Simulation summary

* Ti2NiAl5 [P2]: EAM (force field) volume 16.3 A^3/atom
* SrFeO2 [P4/mmm], +2.4% biaxial strain parallel to (001): PBEsol DOS near EF (about ±0.2 eV) 0.464 states/eV per atom, avg. Fermi velocity vF 3.274 10⁵ m/s, spin polarization near the Fermi level -68.98 %, largest atomic spin magnetic moment 2.751 μ_B, energy relative to the unstrained structure 12.59 meV/atom, average in-plane normal stress (+ tensile, − compressive) 6.471 GPa [experiment: SrFeO2 (P4/mmm): ordered moment = 3.6 μB (for Fe, at 10 K, by neutron diffraction, on a powder)]
* Mg5HgS6 [P3m1]: r2SCAN volume 23.2 A^3/atom
* WAl [Cmmm]: PBEsol volume 15.1 A^3/atom
* BaSrCuO3 [Imm2]: LDA lattice constant a 3.609 Å, lattice constant b 3.978 Å, c 12.60 Å, mass density 6.176 g/cm³, mean NN distance 2.127 Å
* CdCl2 [Pnnm]: PBEsol E_f -1.09 eV per atom [experiment: CdCl2 (C19, R-3m): formation enthalpy = -1.353 eV/atom (298.15 K)]
* AgAl [R-3m], -1% uniaxial strain along [1-100]: MACE-MPA-0 (machine-learned potential) volume 16.8 A^3/atom
* cubic SrZrO3: WC computed minimum direct band gap 3.532 eV
* D023 ZrAl3, at 5 gigapascals: EAM (force field) volume 17.4 A^3/atom [experiment: ZrAl3 (I4/mmm) at ambient pressure: volume = 17.26 Å³/atom (diffraction)]
* TmPrFe10 [Pmmm]: PBE volume 14.5 A^3/atom
* KRu4O8 [I4/m]: PET-OMat-S (machine-learned potential) volume 12.2 A^3/atom [experiment: volume = 11.72 Å³/atom (diffraction)]
* GaN, +3% biaxial strain parallel to (0001): PBEsol hole effective mass mh* harmonically averaged over directions 0.354 m0, energy relative to the unstrained structure 25.33 meV/atom, average in-plane normal stress (+ tensile, − compressive) 11.46 GPa [experiment: unstrained GaN (P63mc): hole mass = 0.6 m_e (density-of-states)]
* InGa5SbAs5 [P3m1]: HSE06 computed minimum direct band gap 0.436 eV
* beta-InSe, at 1 gigapascals: MACE-MPA-0+D3(BJ) (machine-learned potential) volume 29.4 A^3/atom
* MgSiN2 [P3m1]: PBE mass density 3.011 g/cm³, mean NN distance 1.793 Å, lattice constant a 3.107 Å, c 5.306 Å, average first-shell bond length around the Si site 1.647 Å [experiment: MgSiN2 (Pna21): density = 3.12 g/cm³ (X-ray density, X-ray powder diffraction)]
* WMoN2 [Pmc21]: LAK DOS near EF (about ±0.2 eV) 0.329 states/eV per atom
* Mg2PtPd [Fm-3m]: r2SCAN lattice constant a 6.284 Å, mass density 9.370 g/cm³, mean NN distance 2.721 Å, shortest Pt–neighbor distance in the first coordination shell 2.721 Å, largest Pt–ligand distance in the first coordination shell 2.721 Å
* Mg3ZnO4 [Pm-3m], at 10 gigapascals: HSE06@PBE computed electronic band gap 4.59 eV
* Ag: PBEsol compression modulus 120 GPa [experiment: bulk modulus = 103.8 GPa (300 K, adiabatic)]
* GaAl2BAs4 [Pmm2]: PBEsol mass density 4.426 g/cm³, mean NN distance 2.340 Å, lattice constant a 3.818 Å, lattice constant b 3.834 Å, c 11.13 Å, average first-shell bond length around the As site 2.362 Å
* Pb2SeTe [R-3m]: PBE volume 33.0 A^3/atom
* Ge4S3Se [Imm2]: rev-vdW-DF2 electron band mass 0.26 m0
* GaAl2PAs2 [P3m1], uniaxially strained by -1.5% along [0001]: r2SCAN volume 21.8 A^3/atom
* Mn2P2S3Se3 [Cm], -1% biaxial strain parallel to (001): PBE0 (remark: doubtful: the step to a band edge, which was taken from another method's bands, may not hold here) computed electronic band gap 2.97 eV
* Ta2CS [Amm2], +1.6% biaxial strain parallel to (001): MACE-MPA-0 (machine-learned potential) volume 14.5 A^3/atom
* In3Al3N5P [P3m1]: PET-OMat-S (machine-learned potential) (remark: without LO-TO splitting) highest-frequency Γ mode without LO–TO splitting 711 cm^-1
* zinc-blende InSb [F-43m]: MACE-MPA-0 (machine-learned potential) G_Hill 16.91 GPa, Young's modulus (Voigt–Reuss–Hill average) 44.48 GPa, C11 52.43 GPa, C12 34.07 GPa, C44 25.43 GPa, polycrystalline Poisson's ratio ν (Hill average) 0.316 [experiment: shear modulus = 23 GPa (isotropic average), Young's modulus = 61.9 GPa (zincblende, isotropic polycrystal average), C11 = 67.2 GPa (zincblende, 298 K), C12 = 36.7 GPa (ZnS type, single crystal, adiabatic), C44 = 30.2 GPa (single crystal, 300 K), Poisson's ratio = 0.27 (sphalerite)]
* CdPb3TeSe3 [Cm]: MACE-MPA-0 (machine-learned potential) (remark: doubtful) E_f -0.48 eV per atom
* WMo2S6 [Cm], +1.5% biaxial strain parallel to (001): PBE+D3(BJ) volume 17.6 A^3/atom
* Bi4NI [P3m1]: LDA (VWN) DOS near EF (about ±0.4 eV) 0.361 states/eV per atom
* K2SnGeCl6 [Pm], +1.5% biaxial strain parallel to (100): PBEsol computed electronic band gap 2.70 eV
* Al2Se2Te [R3m]: PBE+D3(BJ) mass density 4.961 g/cm³, mean NN distance 2.596 Å, lattice constant a 3.734 Å, c 28.24 Å, average Al-site bond length (6 nearest neighbors) 2.659 Å